DFT results

B5N2PAs2 (Cm, monoclinic), neutral boron vacancy (site 4 of 5), 30-atom host supercell by DFT-HSE06 -> calculated largest eigenvalue gap in the neighborhood of the Fermi level 0.614 eV, calculated electronic gap between occupied and empty levels 0.000 eV
Cd5Hg3Se6Te2 (P1), As substituting for Te (next to 2 Cd and 2 Hg), 1 in 4 by DFT-HSE06 -> calculated largest eigenvalue gap in the neighborhood of the Fermi level 0.380 eV, calculated electronic gap between occupied and empty levels 0.000 eV
SiGe2N4 (P21/m, monoclinic), indium replacing germanium (site 2 of 2), 1-in-8 replacement by DFT-HSE06 -> calculated largest eigenvalue gap in the neighborhood of the Fermi level 3.201 eV, calculated electronic gap between occupied and empty levels 0.000 eV, total magnetization of the cell 0.995 μB, maximum atom-resolved spin moment 0.322 μB
Sr2SnO4 (P42/ncm, tetragonal), selenium replacing oxygen (site 2 of 3), 1-in-16 replacement by mBEEF -> calculated largest eigenvalue gap in the neighborhood of the Fermi level 2.405 eV, calculated electronic gap between occupied and empty levels 2.405 eV [lab value: undoped Sr2SnO4 (Cmce): optical gap 4.6 eV (roughly, at an unstated temperature, by optical absorption)]
MgIn2GeO6 (R3) by DFT-HSE06 -> calculated largest eigenvalue gap in the neighborhood of the Fermi level 3.819 eV, calculated electronic gap between occupied and empty levels 3.819 eV
Li4SSe (P4/mmm, tetragonal), nitrogen replacing sulfur, 1-in-4 replacement by DFT-HSE06 (remark: doubtful) -> calculated largest eigenvalue gap in the neighborhood of the Fermi level 1.551 eV
LiO2 (P21/c, monoclinic), neutral oxygen vacancy (3-fold site), 24-atom host supercell by r²SCAN-L -> calculated largest eigenvalue gap in the neighborhood of the Fermi level 2.761 eV, calculated electronic gap between occupied and empty levels 0.504 eV
BaLa2PdO5 (P4/mbm, tetragonal), indium replacing palladium, 1-in-4 replacement by DD-PBE0 -> calculated largest eigenvalue gap in the neighborhood of the Fermi level 2.019 eV, calculated electronic gap between occupied and empty levels 2.019 eV, total magnetization of the cell 1 μB, maximum atom-resolved spin moment 0.687 μB
spinel Mg2GeO4, tellurium replacing magnesium, 1-in-16 replacement by rSCAN -> calculated largest eigenvalue gap in the neighborhood of the Fermi level 2.217 eV, calculated electronic gap between occupied and empty levels 1.145 eV [lab value: Mg2GeO4 (spinel, Fd-3m): optical gap 5.1 eV (film, spectroscopic ellipsometry)]
Ta2O5 (Pbam, orthorhombic), neutral oxygen vacancy (site 3 of 3), 28-atom host supercell by DFT (LDA) -> calculated largest eigenvalue gap in the neighborhood of the Fermi level 2.193 eV, calculated electronic gap between occupied and empty levels 0.939 eV [lab value: undoped Ta2O5 (phase not stated): band gap 3.9 eV]
LiFeTi2O6 (R3, rhombohedral), neutral oxygen vacancy (site 2 of 2), 40-atom host supercell by DFT-r2SCAN (remark: not the ground state) -> calculated largest eigenvalue gap in the neighborhood of the Fermi level 0.976 eV, calculated electronic gap between occupied and empty levels 0.000 eV
Cs5Br3I2 (C2/m, monoclinic), chlorine replacing iodine, 1-in-6 replacement by DFT-PBEsol -> calculated largest eigenvalue gap in the neighborhood of the Fermi level 3.951 eV, calculated electronic gap between occupied and empty levels 3.951 eV